When Ba4MgTiNb2O12 (R-3m) is calculated with HSE06, the calculated band gap is 3.87 eV. We ran r2SCAN on Ge$_{4}$Te$_{5}$ (P$\bar{3}$m1) and found that its calculated band gap is 0.00 eV. When Mg$_{4}$HfS$_{6}$ (C2/m) is calculated with r2SCAN, the calculated band gap is 2.49 eV. When MgSc(CN2)N (R3m) is calculated with DD-r2SCANH, the calculated band gap is 4.54 eV. We ran r2SCAN on VMnCo4Ge2 (R-3m) and found that its calculated band gap is 0.00 eV. When LuHfN2 (R-3m) is calculated with r2SCAN, the calculated band gap is 0.00 eV. We ran DD-RSH-CAM with spin-orbit coupling on LiAgBeSiTe$_{4}$ (I$\bar{4}$) and found that its calculated band gap is 1.17 eV. When Cs$_{3}$WO$_{3}$N (P2$_{1}$2$_{1}$2$_{1}$) is calculated with HSE06, the calculated band gap is 4.34 eV. We ran r2SCAN+rVV10 on Cs$_{4}$Fe$_{3}$AuAl$_{3}$H$_{18}$ (P2/m) and found that its calculated band gap is 1.69 eV. When Ca$_{2}$Bi$_{2}$O$_{7}$ (Imma) is calculated with HSE06, the calculated band gap is 1.90 eV. We ran HSEsol on Ag$_{2}$ZnSnTe$_{2}$S$_{2}$ (Fmm2) and found that its calculated band gap is 0.20 eV. When Ba$_{3}$WN$_{4}$ (I$\bar{4}$3m) is calculated with HSE06, the calculated band gap is 2.80 eV. We ran HSE06 on CsKSb (R$\bar{3}$m) and found that its calculated band gap is 0.78 eV. When BiMnTiO$_{5}$ (Pbam) is calculated with r2SCAN+U, the calculated band gap is 2.15 eV. When IrPtP$_{4}$ (P2$_{1}$/c) is calculated with HSE06, the calculated band gap is 0.94 eV. When Cs$_{7}$CuPb$_{8}$ (Pa$\bar{3}$) is calculated with HSE06, the calculated band gap is 0.93 eV. When BaLa$_{4}$Si$_{3}$O$_{13}$ (P6$_{3}$) is calculated with DD-r2SCANH with spin-orbit coupling, the calculated band gap is 7.85 eV. When K$_{2}$GaAlO$_{4}$ (Pbca) is calculated with HSE06, the calculated band gap is 5.30 eV. We ran r2SCAN on ZrRuSi$_{2}$ (Cmcm) and found that its calculated band gap is 0.00 eV. When Ca$_{5}$CuO$_{6}$ (C2/m) is calculated with r2SCAN+U, the calculated band gap is 1.60 eV. We ran r2SCAN on Ba$_{3}$LaAlTiO$_{8}$ (Pc) and found that its calculated band gap is 4.48 eV. When HgZn$_{3}$BeSe$_{5}$ (P1) is calculated with HSE06, the calculated band gap is 2.19 eV. When LaTa$_{3}$O$_{9}$ (Pnma) is calculated with HSE06, the calculated band gap is 4.33 eV. As measured, LaTa3O9 (perovskite) has a band gap of 3.87 eV. We ran HSE06 on Ca$_{2}$SnSiO$_{4}$I$_{2}$ (P$\bar{1}$) and found that its calculated band gap is 4.20 eV. We ran HSE06 on Cs$_{2}$Cd$_{2}$InAlTe$_{6}$ (C2) and found that its calculated band gap is 2.21 eV. When V$_{2}$MoO$_{8}$ (Cmm2) is calculated with HSE06, the calculated band gap is 2.12 eV. When Tb$_{2}$Ni$_{6}$ZnAl$_{8}$Si (Cmmm) is calculated with r2SCAN (remark: 4f levels left out), the calculated band gap is 0.00 eV. We ran r2SCAN on Mn$_{2}$TiO$_{6}$ (P4$_{2}$/mnm) and found that its calculated band gap is 0.87 eV. We ran HSE06 on TlGaTe$_{2}$ (I4/mcm) and found that its calculated band gap is 1.01 eV. Experiment gives TlGaTe2 (I4/mcm) a band gap of 1.2 eV (indirect). We ran r2SCAN on MgTaOsGa (F$\bar{4}$3m) and found that its calculated band gap is 0.89 eV. We ran HSE06 on LiNd2HO3 (Immm) (remark: 4f levels left out) and found that its calculated band gap is 3.07 eV. We ran HSE06 on ZrTiO$_{4}$ (P2/c) and found that its calculated band gap is 4.74 eV. Experimentally, ZrTiO4 (alloy, Pbcn) has a band gap of 3.65 eV (diffuse reflectance at room temperature).